Simulation summary

compound  space group  theory  remark  result  lab value
V-Co compound V$_{5}$Co  Cmmm, #65  r2SCAN  -  largest atomic magnetic moment 1.20 Bohr magnetons; magnetisation μ$_{0M}$ 0.04 T; unsigned degree of spin polarisation at E$_{F}$ 27 %; energy gain of the FM state over the most stable alternative spin configuration 30 meV per magnetic atom  -
manganese niobium sulfide (Mn$_{2}$NbS$_{6}$)  C2/m, #12  r2SCAN  the magnetic order is undecided  largest atomic magnetic moment 2.80 Bohr magnetons; magnetisation μ$_{0M}$ 0.34 T; unsigned degree of spin polarisation at E$_{F}$ 75 %; energy gain of the FM state over the most stable alternative spin configuration 1 meV per magnetic atom  -
RuNb$_{7}$Si$_{8}$O$_{32}$  I$\bar{4}$2m, #121  r2SCAN  the magnetic order is undecided  largest atomic magnetic moment 2.96 Bohr magnetons; magnetisation μ$_{0M}$ 0.02 T; unsigned degree of spin polarisation at E$_{F}$ 100 %; energy gain of the FM state over the most stable alternative spin configuration -4 meV per magnetic atom  -
nickel niobium selenide (NiNb$_{4}$Se$_{8}$)  P6$_{3}$/mmc, #194  r2SCAN+rVV10  -  largest atomic magnetic moment 1.14 Bohr magnetons; magnetisation μ$_{0M}$ 0.08 T; unsigned degree of spin polarisation at E$_{F}$ 6 %; energy gain of the FM state over the most stable alternative spin configuration 25 meV per magnetic atom  -
yttrium indium oxide (Y$_{6}$In$_{2}$O)  Fm$\bar{3}$m, #225  r2SCAN+rVV10  the magnetic order is undecided  largest atomic magnetic moment 0.20 Bohr magnetons; magnetisation μ$_{0M}$ 0.00 T; unsigned degree of spin polarisation at E$_{F}$ 0.00 %; energy gain of the FM state over the most stable alternative spin configuration -1 meV per magnetic atom  -
barium vanadium oxide (Ba$_{3}$VO$_{6}$)  Cmc2$_{1}$, #36  r2SCAN+U  the magnetic order is undecided  largest atomic magnetic moment 0.51 Bohr magnetons; magnetisation μ$_{0M}$ 0.06 T  -
Sr$_{7}$Al$_{12}$WO$_{24}$Se$_{2}$  Cm, #8  r2SCAN  the magnetic order is undecided  largest atomic magnetic moment 1.76 Bohr magnetons; magnetisation μ$_{0M}$ 0.06 T; energy gain of the FM state over the most stable alternative spin configuration 0.0 meV per magnetic atom  -
Ba$_{15}$YZr$_{4}$Ti$_{12}$O$_{48}$  Cm, #8  r2SCAN  the magnetic order is undecided  largest atomic magnetic moment 0.40 Bohr magnetons; magnetisation μ$_{0M}$ 0.01 T; energy gain of the FM state over the most stable alternative spin configuration -11 meV per magnetic atom  -
Sc2CdN  P63/mmc  r2SCAN  -  largest atomic magnetic moment 0.02 Bohr magnetons; magnetisation μ$_{0M}$ 0.03 T; unsigned degree of spin polarisation at E$_{F}$ 13 %  -
Mg$_{3}$Fe$_{3}$(AsO$_{4}$)$_{4}$  P2$_{1}$/c, #14  r2SCAN+U  -  largest atomic magnetic moment 3.43 Bohr magnetons; magnetisation μ$_{0M}$ 0.00 T; energy gain of the FM state over the most stable alternative spin configuration -6 meV per magnetic atom  -
GeIrO4  Cmmm  r2SCAN  the magnetic order is undecided  largest atomic magnetic moment 0.36 Bohr magnetons; magnetisation μ$_{0M}$ 0.00 T; unsigned degree of spin polarisation at E$_{F}$ 0.00 %; energy gain of the FM state over the most stable alternative spin configuration -4 meV per magnetic atom  -
orthorhombic CeCo2GeC  Cmcm, #63  r2SCAN  the magnetic order is undecided  largest atomic magnetic moment 0.55 Bohr magnetons; magnetisation μ$_{0M}$ 0.00 T; unsigned degree of spin polarisation at E$_{F}$ 0.00 %; energy gain of the FM state over the most stable alternative spin configuration -3 meV per magnetic atom  -
lithium cobalt tungsten oxide (Li$_{2}$CoW$_{2}$O$_{8}$)  P$\bar{1}$, #2  r2SCAN+U  -  largest atomic magnetic moment 2.61 Bohr magnetons; magnetisation μ$_{0M}$ 0.00 T; energy gain of the FM state over the most stable alternative spin configuration -3 meV per magnetic atom  -
barium manganese titanium oxide (Ba$_{4}$MnTiO$_{8}$)  Cmmm, #65  r2SCAN+U  -  largest atomic magnetic moment 2.64 Bohr magnetons; magnetisation μ$_{0M}$ 0.00 T; energy gain of the FM state over the most stable alternative spin configuration -6 meV per magnetic atom  -
LiYbO$_{2}$ (lithium ytterbium oxide)  I4$_{1}$/amd, #141  r2SCAN  the magnetic order is undecided  largest atomic magnetic moment 0.94 Bohr magnetons; magnetisation μ$_{0M}$ 0.24 T  ordered moment = 1.26 μB (for Yb, at 0.27 K, by neutron diffraction, on a polycrystal)
Mn$_{3}$(PO$_{4}$)$_{2}$ (trimanganese bis(orthophosphate))  P2$_{1}$/c, #14  r2SCAN+rVV10  -  largest atomic magnetic moment 4.24 Bohr magnetons; magnetisation μ$_{0M}$ 0.00 T; energy gain of the FM state over the most stable alternative spin configuration -29 meV per magnetic atom  -